Simulation summary

r2SCAN+rVV10 predicts that orthorhombic CoSc2As (space group Amm2) has an average volume per atom of 17.2 Å^3/atom.
r2SCAN gives monoclinic ordered Mg0.2Cd0.6Zn0.2S0.6Se0.4 (space group Cm) a directionally averaged hole effective mass (harmonic mean) of 0.427 mₑ and an enthalpy of mixing ΔH_mix from the Cm end members Cd4ZnS3Se2 and Mg4ZnS3Se2 of 7.226 meV/atom.
r2SCAN+SOC predicts that a neutral Ge vacancy in Ru4Zn2GaGe (space group P4/mmm) (32-atom cell) has a DOS near E_F (about ±0.4 eV) of 1.090 states/eV per atom.
PBEsol predicts that AlB2-type TaB2 (space group P6/mmm) has an average volume per atom of 9.0 Å^3/atom. Experiment gives TaB2 (P6/mmm) a volume of 8.98 Å³/atom (diffraction).
r2SCAN predicts that Ca-site Na (NaCa) in orthorhombic CaGe2O5 (space group Pbam) (substitution level 1/4) has a net spin magnetization integrated over the cell of 1 μB and a largest atomic spin magnetic moment of 0.290 μB.
r2SCAN gives a neutral missing C atom (VC) in cubic GaTi3C (space group Pm-3m) (40-atom simulation cell, with respect to the elemental phases) a formation energy E_f of 2.50 eV.
r2SCAN predicts that a neutral O vacancy (site 2 of 3) in BaSrAl4O8 (space group Imm2) (28-atom cell) has an average outward breathing displacement of the defect's nearest neighbours of -0.282 Å and a maximum host-atom displacement of 0.344 Å.
PBEsol predicts that a (110) slab of B2 GaRh (film 6.4 angstroms in thickness) has a work function of 4.88 eV.
HSE06 gives Ge substituting for Mg in Mg2SiO4 (space group Fd-3m) (1 in 8) a calculated widest DOS gap near the Fermi level E_F of 3.045 eV and a calculated energy gap between occupied and unoccupied states of 3.045 eV. When undoped Mg2SiO4 (forsterite, Pnma) is measured, the band gap is 8.7 eV (300 K, normal-incidence specular reflectance).
r2SCAN+SOC gives rhombohedral Mg2BaLi2Si2 (space group R-3m) a DOS near E_F (about ±0.4 eV) of 0.111 states/eV per atom.
r2SCAN+rVV10 predicts that a neutral Zr interstitial (Zr_{i}) in orthorhombic Ti2ZrN (space group Cmmm) (supercell of 36 atoms) has a DOS near E_F (about ±0.4 eV) of 0.558 states/eV per atom.
r2SCAN predicts that SrCa3Zr4N8 (space group C2/m) has a density of 5.261 g cm⁻³, an average nearest-neighbor distance ⟨d_NN⟩ of 2.312 Å, a lattice parameter a of 11.65 Å, a unit-cell edge length b of 6.686 Å, a c-axis length of 6.775 Å and a β (conventional cell) of 125.0 degrees.
PBEsol predicts that Mg4IrPdGe2 (space group P-6m2) has a c33 of 149.5 GPa, a c44 of 52.76 GPa and a Poisson's ratio (Hill) of 0.254.
optB88-vdW predicts that I substituting for Te in 1T-HfTe2 (space group P-3m1) (1 in 18) (remark: doubtful: it includes the strain energy of another functional's geometry) has a ΔE_sub of -0.75 eV.
r2SCAN gives the (001) surface of CoPSe (space group P213) (8.3 Å film) an average nearest-neighbor distance ⟨d_NN⟩ of 2.224 Å, a z_max − z_min of the slab's atomic positions of 6.973 Å and a shortest interatomic distance of 2.135 Å.
r2SCAN predicts that a (110) slab of tetragonal Pt5Fe4 (space group I4/mmm) (film 22.7 angstroms in thickness) has a work function of 4.77 eV.
PBEsol predicts that a (100) slab of tetragonal Ga2MoTa2 (space group P4/mbm) (film 13.4 angstroms in thickness) has a surface energy per unit area of 2.70 J/m².
WC gives Ca-site Ta (TaCa) (next to 3 Ga, 7 In and 3 Pt) in monoclinic ordered CaPtIn1.5Ga0.5 (space group Cm) (substitution level 1/8) a DOS near E_F (about ±0.4 eV) of 0.429 states/eV per atom.
r2SCAN+D3(BJ) gives orthorhombic AlInO3 (space group Cmc21) a density of 5.215 g cm⁻³, an average nearest-neighbor distance ⟨d_NN⟩ of 1.842 Å, a lattice parameter a of 3.209 Å, a c-axis length of 5.090 Å and an average distance from Al to its 4 nearest neighbors of 1.787 Å.
PBEsol predicts that rhombohedral SnPd5 (space group R32) has a c33 of 290.3 GPa, a c44 of 40.06 GPa, a Poisson's ratio (Hill) of 0.375, a v_L (polycrystal) of 4.669 km s⁻¹, an isotropic aggregate V_S of 2.090 km s⁻¹ and a Debye temperature from elastic wave velocities of 282.8 K.
PET-OMAD-S (machine-learned potential) gives Li2RhGa (space group F-43m) an average volume per atom of 12.9 Å^3/atom. When it is measured, the volume is 13.72 Å³/atom (diffraction).
HSE12s gives trigonal Al6Cu3Mn (space group P3m1) a calculated band gap of 0.00 eV.
vdW-DF-cx predicts that monoclinic Ga5CdIn2Se6S2 (space group Cm) (intermediate pair configuration) (remark: doubtful: it includes the strain energy of another functional's geometry) has a pair interaction energy E_int (negative values indicate attraction) of 0.193 eV.
MACE-MPA-0 (machine-learned potential) gives the (010) surface of Ti5FeN6 (space group C2/m) (13.4 Å film) (remark: not the ground state) a surface energy per unit area of 2.26 J/m².